DFT results

With HSE06, we obtain for tetragonal GaHf4Si (space group I422) a V/N of 19 A^3/atom.

With GGA-PBEsol, we obtain for trigonal Al2Ni3Sn (space group P-3m1) a V/N of 13 A^3/atom.

Calculations on tetragonal Be2MgS4Zn (space group P-42m) (-1% (001) biaxial strain) with r²SCAN yield a V/N of 17 A^3/atom.

As measured, FH4N (P63mc) at ambient pressure has a volume of 10.17 Å³/atom (diffraction). With PET-OMat-S+D3(BJ) (machine-learned potential), we obtain for hexagonal FH4N (space group P63mc) (under an applied pressure of 3 GPa) a V/N of 9 A^3/atom.

With HSE12s, we obtain for tetragonal CaCo2Zr (space group P4/mmm) (remark: doubtful) a V/N of 20 A^3/atom.

Calculations on Pt3Cd2 (space group C2/m) with LDA yield a V/N of 16 A^3/atom.

Calculations on rhombohedral Al5As2Bi2Sb (space group R3m) with GGA-PBEsol yield a V/N of 28 A^3/atom.

With GGA-PBEsol, we obtain for tetragonal In3LaSc2 (space group P4/mmm) a V/N of 24 A^3/atom.

With GGA-PBEsol, we obtain for orthorhombic Cl2Cs2F3Zn (space group Cmmm) a V/N of 22 A^3/atom.

Calculations on B4AsSb3 (space group R3m) with HSE06 yield a V/N of 17 A^3/atom.

With PET-OMat-S (machine-learned potential), we obtain for trigonal NaRbS2Zn (space group P3m1) a V/N of 27 A^3/atom.

Calculations on Cs2MgI2Cl2 (space group I4/mmm) (-0.75% uniaxial strain along [100]) with HISS yield a V/N of 37 A^3/atom.

Calculations on tetragonal PdZn2 (space group P4/mmm) with PET-MAD-S 1.6 (machine-learned potential) yield a V/N of 17 A^3/atom.

Calculations on Pt2Ge2TeS (space group P21) with vdW-DF3-opt2 yield a V/N of 19 A^3/atom.

With vdW-DF-cx, we obtain for tetragonal Mg2Zn (space group I4/mcm) a V/N of 19 A^3/atom.

With GFN1-xTB (tight binding), we obtain for InGaAl3P5 (space group Imm2) (-1% biaxial strain in the (001) plane) a V/N of 22 A^3/atom.

With HSE06, we obtain for rhombohedral C2Ge2SnTa5 (space group R3m) a V/N of 18 A^3/atom.

With GGA-PBEsol, we obtain for rhombohedral CaGeTe2 (space group R-3m) (under an applied pressure of 1 GPa) a V/N of 28 A^3/atom.

Calculations on tetragonal MoNb7 (space group I4/mmm) with GFN1-xTB (tight binding) yield a V/N of 19 A^3/atom.

Calculations on rhombohedral CTa2Zn (space group R3m) with PET-OMat-S (machine-learned potential) yield a V/N of 15 A^3/atom.

With r²SCAN, we obtain for Cr2In (space group I4/mmm) a V/N of 14 A^3/atom.

With HSE06, we obtain for tetragonal RuTi3Zn4 (space group P4/mmm) a V/N of 15 A^3/atom.

With GGA-PBEsol, we obtain for RaHfO3 (space group Pm-3m) a V/N of 15 A^3/atom.

With LDA, we obtain for monoclinic Br4GaI2MgTl (space group C2) a V/N of 31 A^3/atom.

With HSE06, we obtain for orthorhombic Cd3SSe4Zn2 (space group Imm2) (-0.75% (001) biaxial strain) a V/N of 26 A^3/atom.

With r²SCAN, we obtain for orthorhombic InSb2Sn (space group Cmmm) a V/N of 29 A^3/atom.

Calculations on Sr4Br3Cl5 (space group Pm) with r2SCAN+D3(BJ) yield a V/N of 31 A^3/atom.

With GGA-PBEsol, we obtain for CrNi4 (space group I4/m) a V/N of 10 A^3/atom.

With GGA-PBEsol, we obtain for In2BNAs2 (space group Cm) a V/N of 18 A^3/atom.

When unstrained MgSiO3 (R-3) is measured, the volume is 8.75 Å³/atom (diffraction). Calculations on akimotoite (MgSiO3) (space group R-3) (+1.5% uniaxial strain along [0001]) with PET-OMAD-S (machine-learned potential) yield a V/N of 9 A^3/atom.

With LDA, we obtain for orthorhombic Bi2SeTe2 (space group Immm) a V/N of 32 A^3/atom.

Measurements on PdTi2 (I4/mmm) find a volume of 16.00 Å³/atom (diffraction). Calculations on C11b PdTi2 with PET-MAD-S 1.6 (machine-learned potential) yield a V/N of 16 A^3/atom.